Computed values

tiemannite (HgSe), (110)-plane biaxial strain: -1%; Stillinger-Weber (force field); volume 28 Å³/atom [experimental value: unstrained HgSe (F-43m): volume 28.07 Å³/atom (diffraction)]
Nb5TaIr2 (space group No. 115); HSE06 (remark: doubtful: it includes the strain energy of another functional's geometry); formation energy -0.6 eV/atom
InSnSb (space group No. 186), ε_[0001] = -2.4%, uniaxial; PET-OMAD-S (machine-learned potential); volume 29 Å³/atom
Zr2Fe2Al (space group No. 12); HSE06; density of states within about 0.4 eV of the Fermi level 0.413 states/eV per atom
SrAsH (space group No. 11); GAM; calculated band gap 0.6 eV
MgIr2 (space group No. 227); MS0; density of states within about 0.2 eV of the Fermi level 0.901 states/eV per atom
BaPtZn (space group No. 187); HSE06 (remark: doubtful: it includes the strain energy of another functional's geometry); formation energy -0.7 eV/atom
La4Co3IrGe4 (space group I-42m); PBEsol; volume 20 Å³/atom
CsVS2 (space group C2/c); MS-PBEl; largest spin moment on one atom 0.000 μB
BaSr2Mg (space group No. 99); HSE06 (remark: doubtful: it includes the strain energy of another functional's geometry); formation energy 0.0 eV/atom
KNaYScTe4 (space group P2/m); r2SCAN+D3(BJ) (remark: without LO-TO splitting); highest zone-center phonon 221 cm-1
Ti2SnN (space group R-3m); LDA (remark: without LO-TO splitting); highest zone-center phonon 626 cm-1
CaReF6 (space group No. 148); DD-RSH-CAM; largest spin moment on one atom 1.920 μB
Hf3Se2S3Te (space group No. 1); HSE06+D3; calculated band gap 1.1 eV
Ba4H4At3Br (space group I4mm); TASK; calculated smallest direct gap 4.457 eV
Al5P4Sb (space group No. 44), keeping the Ga5P4Sb lattice; GFN1-xTB (tight binding) (remark: without LO-TO splitting); highest zone-center phonon 377 cm-1
CrNi5 (space group No. 65); HSE06; calculated band gap 0.0 eV
CuC2N2O2 (space group P-1); PBEsol+DMFT (remark: not the ground state); largest lasting moment of a d shell in the paramagnet 0.817 μB; largest instantaneous moment of a d shell 0.923 μB
Hg4SSeTe2 (space group No. 121), ε_[110] = -2.4%, uniaxial; r2SCAN (remark: without LO-TO splitting); highest zone-center phonon 233 cm-1
AgNCO (space group No. 63), (100)-plane biaxial strain: -1%; r2SCAN+D3(BJ) (remark: without LO-TO splitting); highest zone-center phonon 2181 cm-1
BaAg2Al3 (space group No. 191); PET-OMat-S (machine-learned potential); shear modulus (Hill average) 35.31 GPa; Young's modulus (Hill average) 89.08 GPa; elastic constant C11 95.75 GPa; elastic constant C12 36.97 GPa; elastic constant C13 44.13 GPa; elastic constant C33 124.2 GPa
MgZn5S3Se3 (space group No. 156), (0001)-plane biaxial strain: -1.2%; r2SCAN; strain normal to the (0001) plane 0.751 %
Hf4NbWAl6 (space group No. 12); HSE06; lowest optical phonon at the zone centre (negative if imaginary) -68.23 cm⁻¹
L12 TiAl3 (space group Pm-3m); optB88-vdW (remark: without LO-TO splitting); highest zone-center phonon 336 cm-1